First-principles data

r2SCAN predicts that the (221) surface of cubic perovskite BaRuO3 in Pm-3m has a work function Φ of 3.91 eV.
PBEsol gives Cd3InS4 in I-42m a density of 4.67 g/cm^3 and a total DOS at the Fermi energy of 0.36 per eV per atom.
r2SCAN, with independent particles predicts that Co3PtGa5 in R3m (gap: HSE06) has a thickness needed to block 193 nm light to OD 3 of 44 nm, a film RI at 193 nm of 2.10 and a film extinction coefficient at 193 nm of 2.37.
perturbation theory (r2SCAN) predicts that chalcopyrite MgSnSb2 (temperature: 600, bands: hse06, carriers: holes, doping: 19) has an ε_∞ (AMSET input) of 11.9.
r2SCAN+rVV10 predicts that Cs2GeICl3 in Pnma has a shear modulus of elasticity of 6 GPa and a Young's modulus of 16 GPa.
r2SCAN predicts that In3S4 in Fd-3m has a shear modulus of elasticity of 11 GPa and a Young's modulus of 32 GPa.
r2SCAN predicts that BeSiAs2 in P-4m2 (temperature: 300) has a κ_L along the highest-κ direction at 300 K (r2SCAN, BTE) of 173.28 W m⁻¹ K⁻¹, a κ_L (avg., isotopically pure, 300 K, r2SCAN-BTE) of 159.97 W m⁻¹ K⁻¹, a four-phonon contribution to the total scattering rate of heat-carrying phonons at 300 K (BTE, r2SCAN) of 16.9 %, a Λ at κ_cum/κ_L = 0.5 (r2SCAN phonon BTE, 300 K) of 366.0 nm, a lattice contribution to the thermal conductivity along a at 300 K (Boltzmann transport, r2SCAN functional) of 173.28 W m⁻¹ K⁻¹ and a κ_lat,b (300 K, BTE, r2SCAN) of 173.28 W m⁻¹ K⁻¹.
Boltzmann equation in r2SCAN+U predicts that Pt2TiO6 in Pbcn has a κ_C/(κ_P + κ_C) at T = 300 K (r2SCAN+U phonon BTE) of 1.44 %, a r2SCAN+U Boltzmann-transport phonon thermal conductivity anisotropy factor (highest/lowest direction) at T = 300 K of 1.97, a r2SCAN+U BTE phonon thermal conductivity κ_ph in the direction of poorest heat conduction at 300 K of 15.84 W m⁻¹ K⁻¹, a mean relative phonon linewidth at 300 K (BTE, r2SCAN+U) of 0.88 % and a κ_l,avg (300 K, phonon BTE, r2SCAN+U) of 24.15 W m⁻¹ K⁻¹.
r2SCAN predicts that InGa4N5 in P21 has a lattice contribution to the thermal conductivity along a at 300 K (Boltzmann transport, r2SCAN functional) of 70.42 W m⁻¹ K⁻¹, a κ_lat,b (300 K, BTE, r2SCAN) of 81.98 W m⁻¹ K⁻¹, a lattice thermal conductivity along the c axis at 300 K (BTE, r2SCAN) of 65.83 W m⁻¹ K⁻¹, a Λ at κ_cum/κ_L = 0.5 (r2SCAN phonon BTE, 300 K) of 403.9 nm, a κ_L (avg., isotopically pure, 300 K, r2SCAN-BTE) of 79.55 W m⁻¹ K⁻¹ and a four-phonon contribution to the total scattering rate of heat-carrying phonons at 300 K (BTE, r2SCAN) of 3.6 %. Experimentally, InGa4N5 (alloy, P63mc) has a thermal conductivity of 4.7 W/(m K) (film, doped, 125 nm, along c, 295 K, time-domain thermoreflectance).
r2SCAN predicts that Ti4Ta5O in Immm (remark: the magnetic order is undecided) has a net magnetization of 0.00 Bohr magnetons per atom.
r2SCAN gives MgSc3CrZr3N8 in R-3m (remark: the magnetic order is undecided) a maximum magnetic moment on an individual atom of 2.43 Bohr magnetons, a μ_0M of 0.00 T, an abs(P(E_F)) of 0.00 % and a magnetic energy difference ΔE = E_other − E_FM (lowest-energy other order) of -1.6 meV per magnetic atom.
r2SCAN+rVV10 predicts that Ag2HgSnTe4 in I-4 has a K_0 of 44 GPa.
phonons alone in PBEsol, with the spins held in order, at 300 K gives Fe3Co4 in R-3 an electron mean free path due to electron-phonon scattering at 300 K of 57.8 nm and an intrinsic (phonon-limited) resistivity ρ at 300 K of 2.76 uOhm cm.
r2SCAN gives Mn2Al8C5 (10-11) in R-3m a surface energy γ of 1.32 J m⁻².
r2SCAN predicts that CsRbGa2TaO5(AsO4) in P2_12_12_1 has a shear modulus of elasticity of 29 GPa and a Young's modulus of 69 GPa.
r2SCAN predicts that AgO (101) in P4_2/mmc has a surface energy γ of 0.57 J m⁻².
r2SCAN gives LiSc2O3 in Immm (spin-orbit: if heavy) a logarithmic average phonon frequency ω_log in r2SCAN, including any spin-orbit correction of 37.0 meV, a clean-limit London penetration depth (r2SCAN, with any spin-orbit correction) of 55 nm, a ξ_clean (r²SCAN, incl. spin-orbit coupling correction, if any) of 498 nm, a r2SCAN Fermi-surface spread of the superconducting gap Δ_k, including any spin-orbit correction of 131 % and a λ × mean-squared phonon energy from r2SCAN (SOC correction included, if any) of 711 meV².
r2SCAN predicts that B2 RuAl in Pm-3m has a width of the photon-energy interval showing hyperbolic behaviour of 0.00 eV, a CIE 1976 a,b chroma of 34, a lightness L* of 63, an a* (redness/greenness) of 34, a yellowness (b*) of -1 and a lowest of the three principal plasma energies of 8.02 eV.
r2SCAN gives Dy12Pb3SnB4 (110) in Im-3m a surface energy γ of 1.28 J m⁻².
r2SCAN predicts that Y2Zr3Rh2 in C2/c has a density of 6.71 g/cm^3, a decomposition energy (negative if stable) of 105 meV per atom, a crystal binding energy relative to isolated atoms of 5.64 eV per atom and a total DOS at the Fermi energy of 1.00 per eV per atom.
r2SCAN+rVV10, from the Fermi surface gives Ca2ZrNbO6 in P21/c an average unscreened plasma frequency of 0.57 eV.
r2SCAN+rVV10 gives AgIn5Te8 (001) in P-42m a surface energy γ of 0.28 J m⁻².
r2SCAN predicts that Al2AsS4 in P4/nnc has a net magnetization of 0.00 Bohr magnetons per atom.
r2SCAN predicts that Ba2Pb in Fm-3m has an enthalpy of formation of -0.69 eV per atom. Experimentally, Ba2Pb (Pnma) has a formation enthalpy of -201 kJ/mol.
r2SCAN predicts that Sc2AlO4 in Fd-3m has an average volume per atom of 11.1 A^3/atom.
r2SCAN gives BaNb2O6 in P4mm an average volume per atom of 14.6 A^3/atom. Measurements on BaNb2O6 (P21/c) find a volume of 13.86 Å³/atom (diffraction).
r2SCAN+rVV10 gives AcTe3 in Cmcm an average volume per atom of 34.3 A^3/atom.
G₀W₀@r2SCAN gives CaCu4P2 in P4_2/mnm a τ_e at 2 eV (G₀W₀) of 10.6 fs, an electron λ_inel (2 eV, G₀W₀) of 6.9 nm, an electron λ_inel (5 eV, G₀W₀) of 1.5 nm, a hot-hole lifetime at 2 eV (G0W0) of 8.5 fs and an inelastic mean free path (IMFP) of 2 eV holes from G₀W₀ of 2.5 nm.
a fit to the RPA's screening (on r2SCAN's bands) gives Ra2SiO4 in Pnma a range-separation parameter μ of 1.39 Å⁻¹.
derived from AMSET without the carriers' screening of phonons (r2SCAN's bands fitted to HSE06's, with spin-orbit coupling), and from the phonons' Boltzmann equation (r2SCAN) gives Cu3TaTe2Se2 in Cmm2 (temperature: 300) a figure of merit zT at 900 K and optimal electron doping, with κ_l scaled from its 300 K value of 1.20.
r2SCAN gives C15 HfMo2 a spin polarization of the current (negative for minority spin) of 0.00 %, an ω_p,min over all directions of 5.12 eV, a max. eigenvalue of the ω_p tensor of 5.12 eV, a product of bulk resistivity and electron mean free path of 12.1 10⁻¹⁶ Ω m², a ρλ along the best axis of 12.1 10⁻¹⁶ Ω m² and a resistivity times electron mean free path along the axis where the product is largest of 12.1 10⁻¹⁶ Ω m².
r2SCAN+rVV10 gives VC in P6_3/mmc an enthalpy of formation of -0.56 eV per atom. Experiment gives VC (Fm-3m) a formation enthalpy of -101 kJ/mol (298 K).